WMo₂N₃ [P6₃/mmc] by DFT (PBEsol) -> density 11.73 g/cm³, mean distance to the nearest neighbour 2.160 Å, lattice constant a 2.830 Å, lattice constant c 17.06 Å
VCr₂O₆ [Cmmm] by DFT (PBEsol) -> density 4.902 g/cm³, mean distance to the nearest neighbour 1.883 Å, lattice constant a 6.273 Å, lattice constant b 6.318 Å, lattice constant c 8.579 Å
TiCrB [P6̄2m] by DFT (PBE) -> density 5.548 g/cm³, mean distance to the nearest neighbour 2.290 Å, lattice constant a 6.059 Å, lattice constant c 3.126 Å, mean distance from the B site to its first shell of neighbours 2.333 Å
YFeSi [P4/nmm] by DFT (PBEsol) -> density 5.583 g/cm³, mean distance to the nearest neighbour 2.487 Å, lattice constant a 3.992 Å, lattice constant c 6.451 Å, mean distance from the Fe site to its 4 nearest neighbours 2.304 Å [experiment: c = 6.8 Å (powder)]
YAl5N6 [P2/m] by DFT (PBEsol) -> density 4.538 g/cm³, mean distance to the nearest neighbour 2.038 Å, lattice constant a 5.171 Å, lattice constant b 2.983 Å, lattice constant c 7.304 Å, β of the conventional cell 90.15 °
Mg6S3SeTe2 [P3m1] by DFT (PBE) -> density 2.937 g/cm³, mean distance to the nearest neighbour 2.555 Å, lattice constant a 4.247 Å, lattice constant c 20.86 Å, mean distance from the Mg site to its 4 nearest neighbours 2.609 Å
PdZrP₂ [P4/nmm] by DFT (PBE) -> density 6.699 g/cm³, mean distance to the nearest neighbour 2.606 Å, lattice constant a 3.739 Å, lattice constant c 9.206 Å, mean distance from the Pd site to its 8 nearest neighbours 2.578 Å
In₂GaAs₂P₅ [R3m] by r2SCAN meta-GGA -> density 4.318 g/cm³, mean distance to the nearest neighbour 2.413 Å, lattice constant a 4.271 Å, lattice constant c 44.12 Å, mean distance from the As site to its 4 nearest neighbours 2.438 Å